Formula  Symmetry  Case  measured  Functional  Result
Ga$_2$PSb  P$\bar{4}$m2, tetragonal  -  -  PBEsol  energy relative to the R3m ordering -11.91 meV atom⁻¹
Co$_4$GeSi$_3$  P2$_1$, monoclinic  -  -  PET-OMat-S (machine-learned potential)  cell volume per atom 12.2 Å³ per atom
GaMo$_4$S$_4$Se$_4$  Cm, monoclinic  -  -  PBEsol  theoretical energy band gap 0.00 eV
O$_6$TiY$_3$  P$\bar{6}$2m, hexagonal  ε$_{biax}$ = +2.25% in the (0001) plane  -  r2SCAN  magnetic moment per atom 0.08 Bohr magnetons per atom
Ba2ZrTiO6  Fm-3m  at 5 GPa  Ba2ZrTiO6 (alloy, Pm-3m) at ambient pressure: band gap = 3.3 eV (diffuse reflectance)  LDA  theoretical energy band gap 2.30 eV
VTaC2  R-3m  +0.75% uniaxial strain along [0001]  -  TPSS  electronic DOS in a window of about ±0.2 eV centered on the Fermi energy 0.406 states/eV per atom; Fermi velocity averaged over the Fermi surface 4.950 10⁵ m/s; energy relative to the unstrained structure 0.756 meV atom⁻¹; σ (uniaxial, tension positive) 3.573 GPa
HfW2TiO8  P2/m  -2.4% biaxial strain in the (001) plane  -  r2SCAN  electronic DOS in a window of about ±0.4 eV centered on the Fermi energy 0.474 states/eV per atom; energy relative to the unstrained structure 10.70 meV atom⁻¹; average in-plane stress (tensile positive) -6.125 GPa
AlGa$_2$N$_3$  Imm2, orthorhombic  ε$_{biax}$ = +0.5% in the (001) plane  AlGa2N3 (alloy, P63mc): band gap = 4.09 eV (film, photoluminescence peak)  PBE0@PBE  theoretical energy band gap 4.40 eV
rutile titanium(IV) oxide  P4$_2$/mnm, tetragonal  ε$_{biax}$ = +2.4% in the (100) plane  unstrained TiO2 (P42/mnm): volume = 10.41 Å³/atom (diffraction)  PBE  cell volume per atom 10.9 Å³ per atom
BaHfO$_6$SrZr  P2/m, monoclinic  -  -  PBE  cell volume per atom 14.6 Å³ per atom
C$_3$Ge$_2$Sn  Imm2, orthorhombic  -  -  PBEsol  bulk elastic modulus 166 GPa
Ga$_2$La  P6/mmm, hexagonal  -  -  PBEsol  electronic DOS in a window of about ±0.2 eV centered on the Fermi energy 0.550 states/eV per atom; Fermi velocity averaged over the Fermi surface 4.586 10⁵ m/s